First-principles data

At the PET-OMat-S (machine-learned potential) level, L10 iron platinum in P4/mmm, tetragonal ((001)-plane biaxial strain: +1.5%) (remark: without LO-TO splitting) shows a highest phonon wavenumber at q = 0 (without LO–TO splitting) of 241 cm-1. According to PBEsol+D3(BJ), zinc-blende aluminum phosphide (remark: without LO-TO splitting) has a highest phonon wavenumber at q = 0 (without LO–TO splitting) of 447 cm-1. Experimentally, it has a zone-centre TO phonon of 54.6 meV, or 440 cm⁻¹ (300 K). At the DFT (PBE) level, rock-salt lithium chloride (-1% uniaxial strain parallel to [111]) (remark: without LO-TO splitting) shows a highest phonon wavenumber at q = 0 (without LO–TO splitting) of 183 cm-1. As measured, LiCl (Fm-3m) has a highest zone-centre phonon of 201 cm⁻¹ (film, far-infrared transmission). According to DFT (r2SCAN), cinnabar-type mercury telluride (+2.25% biaxial strain in (0001), no Poisson relaxation) (remark: without LO-TO splitting) has a highest phonon wavenumber at q = 0 (without LO–TO splitting) of 180 cm-1. In experiments on HgTe (zinc blende, F-43m), the highest zone-centre phonon is 116 cm⁻¹ (film, 1.5 K, resonant Raman scattering).